AgTe (space group #216)
functional: LDA
volume: 29 Å³ per atom
observed: AgTe (Pnma): volume = 25.74 Å³/atom (diffraction)

YLuH$_{6}$O$_{6}$ (space group #174)
functional: PBEsol
remark: doubtful: the cell is unstable against strain in DFT
elastic constant C11: 119.2 GPa
elastic constant C12: 51.11 GPa
elastic constant C13: 67.16 GPa
elastic constant C33: 187.4 GPa
elastic constant C44: -26.16 GPa

VCrB$_{7}$C (space group #6)
functional: PBEsol
shortest distance from C to its first shell of neighbours: 1.689 Å
longest distance from C to its first shell of neighbours: 1.783 Å

Na3LiO2 (space group Pn-3m)
functional: WC
calculated smallest direct gap: 2.490 eV

PtNiGe (space group Amm2)
functional: MACE-MPA-0 (machine-learned potential)
lowest optical phonon at the zone centre (negative if imaginary): 57.31 cm⁻¹

TaW$_{2}$HfSe$_{8}$ (space group #187)
functional: PBE+D3(BJ)
energy of formation: -0.7 eV per atom

Ba2HfZrO6 (space group P4/mmm)
functional: r²SCAN
mean electron mass: 0.53 electron masses

Ga2ScB3As6 (space group P3m1)
functional: rev-vdW-DF2
density of states within about 0.4 eV of the Fermi level: 0.486 states/eV per atom

PdNi$_{3}$ (space group #12), uniaxial [001] strain of +1.6%
functional: MEAM (force field)
volume: 12 Å³ per atom

theta-tantalum mononitride (space group #187), -4.5% equibiaxial strain in (0001), other strain components zero
functional: PBEsol
mean distance to the nearest neighbour: 2.160 Å
shortest distance from Ta to its first shell of neighbours: 2.160 Å
longest distance from Ta to its first shell of neighbours: 2.160 Å

SnSi$_{2}$ (space group #139)
functional: MACE-MPA-0 (machine-learned potential)
energy relative to the C2/m structure: 275.6 meV/atom

TiTaWCo$_{9}$ (space group #99)
functional: SevenNet-0 (machine-learned potential)
shear modulus (Hill average): 61.84 GPa
Young's modulus (Hill average): 168.9 GPa
elastic constant C11: 265.2 GPa
elastic constant C12: 190.6 GPa
elastic constant C13: 186.5 GPa
elastic constant C33: 237.6 GPa

CSi$_{9}$ (space group #160)
functional: GFN1-xTB (tight binding)
elastic constant C11: 12.89 GPa
elastic constant C12: 244.7 GPa
elastic constant C13: 68.60 GPa
elastic constant C33: 203.6 GPa
elastic constant C44: 15.53 GPa

MgSiN$_{2}$ (magnesium silicon nitride) (space group #160), (0001) plane strained biaxially by +1.5%
functional: AM05
remark: doubtful
hole mass (harmonic mean over directions): 0.840 m_e

GaAl$_{2}$P$_{3}$ (space group #156), lattice parameters set to GaAl$_{2}$As$_{3}$ values
functional: PBE
calculated smallest direct gap: 1.459 eV

TiPBr (space group #156), (0001) plane strained biaxially by -0.5%
functional: HSE06
calculated smallest direct gap: 1.983 eV

marcasite-type RuP2 (space group Pnnm)
functional: PET-MAD-S 1.6 (machine-learned potential)
bulk modulus: 135 GPa

GeSi$_{11}$ (space group #25), uniaxial [010] strain of +3%
functional: r²SCAN
lowest optical phonon at the zone centre (negative if imaginary): 100.5 cm⁻¹

RuNiCu$_{3}$ (space group #107), (110) plane strained biaxially by -0.8%
functional: PET-OMat-S (machine-learned potential)
volume: 12 Å³ per atom

In$_{2}$Al$_{3}$P$_{2}$As$_{3}$ (space group #160)
functional: PBEsol
mean electron mass: 0.09 electron masses

ScCoBO$_{4}$ (space group #26)
functional: PBE+U
lattice constant a: 3.265 Å
lattice constant b: 9.584 Å
lattice constant c: 9.486 Å

SnGeTe$_{4}$, two-dimensional crystal
functional: PBE
mean distance to the nearest neighbour: 2.871 Å
height between the outermost atoms: 3.577 Å
lattice constant a: 3.950 Å
lattice constant b: 6.969 Å
mean distance from the Te site to its 3 nearest neighbours: 2.899 Å

Sc$_{3}$InN$_{4}$ (space group #221), external pressure of 15 GPa
functional: HSE06
calculated band gap: 1.1 eV

monoclinic lithium metazirconate, (001) plane strained biaxially by +1%
functional: RPBE
remark: doubtful
hole mass (harmonic mean over directions): 1.520 m_e

GaAl$_{4}$Sb$_{5}$ (space group #8), (100) plane strained biaxially by +1.2%
functional: PBE
calculated smallest direct gap: 0.686 eV
observed: Al0.8Ga0.2Sb (alloy, F-43m): band gap = 1.49 eV (300 K, cast ingot, p-type 8.6e17 to 2.8e18 cm-3, optical)

Bi$_{2}$Sb$_{2}$Te$_{3}$Se$_{3}$, two-dimensional crystal
functional: HSE06@PBE
electron affinity: 4.7 eV

Zr4CoHg (space group I422)
functional: PBEsol
energy of formation: -0.2 eV per atom

SiSn (space group F-43m)
functional: CHGNet 0.3.0 (machine-learned potential)
shear modulus (Hill average): 12.79 GPa
Young's modulus (Hill average): 36.36 GPa
energy relative to the P3m1 structure: 1.97 meV/atom
Poisson's ratio (Hill average): 0.422
Vickers hardness (empirical estimate): 1.931 GPa
longitudinal speed of sound in a polycrystal: 4.641 km/s

D022 VPd$_{3}$
functional: CHGNet 0.3.0 (machine-learned potential)
volume: 15 Å³ per atom
observed: volume = 14.34 Å³/atom (diffraction)

Na$_{3}$Fe$_{3}$PtO$_{8}$ (space group #166)
functional: PET-OMat-S (machine-learned potential)
remark: not the ground state
elastic constant C44: 35.68 GPa
Poisson's ratio (Hill average): 0.262
longitudinal speed of sound in a polycrystal: 5.647 km/s
transverse speed of sound in a polycrystal: 3.207 km/s
elastic Debye temperature: 465.2 K

Ga$_{2}$SeS (space group #156)
functional: PBE+D3(BJ)
shear modulus (Hill average): 20.47 GPa
Young's modulus (Hill average): 50.84 GPa
elastic constant C11: 100.5 GPa
elastic constant C12: 27.66 GPa
elastic constant C13: 11.48 GPa

rock-salt LaSe (space group Fm-3m)
functional: PBE+D3
calculated band gap: 0.0 eV
observed: band gap = 0 eV (NaCl type, a metal, no gap)